First-principles data

formula, space group, lab value, method, result
Rb2PdAu2(CN)4, "P-1, no. 2", -, r²SCANh, calculated smallest direct gap 2.52 eV; calculated E_g (with SOC) 2.42 eV; ρ_calc 4.82 g/cm3; decomposition energy (negative if stable) 233 meV per atom
K4Ac7Cl25, "P2_1/m, no. 11", -, r2SCAN, ρ_calc 4.23 g/cm3; decomposition energy (negative if stable) 2 meV per atom; cohesion energy 4.44 eV/atom
HgMn(SeCN)4, "I-4, no. 82", "volume = 21.46 Å³/atom (295 K, diffraction)", r2SCAN, V/N 22.6 Å^3/atom
Sr3Be2O5, "P2_1/c, no. 14", -, HSE06, calculated bandgap energy 5.41 eV
anhydrous alum KTi(SO4)2, -, -, r²SCAN+U, V/N 14.2 Å^3/atom
Ba2LaCuSe4, "Cmc2_1, no. 36", -, HSE06, calculated smallest direct gap 2.00 eV
TiIrSi, "P-62m, no. 189", -, r2SCAN, formation enthalpy -1.04 eV/atom
BeB2N2, P3m1, -, r2SCAN, V/N 6.5 Å^3/atom
silicon chloride trifluoride, "P2_1, no. 4", -, vdW-DF2, ρ_calc 2.10 g/cm3
Co6O(PO4)4, "P-1, no. 2", -, r²SCAN+U, largest local moment 2.77 Bohr magnetons; J_s 0.00 T; ferromagnetic stabilization energy relative to the lowest competing magnetic order -53 meV per magnetic atom
Li2CdGe, "P4/nmm, no. 129", -, r2SCAN, V/N 16.6 Å^3/atom
RbVN2, "I-42d, no. 122", -, PBE, formation enthalpy -0.75 eV/atom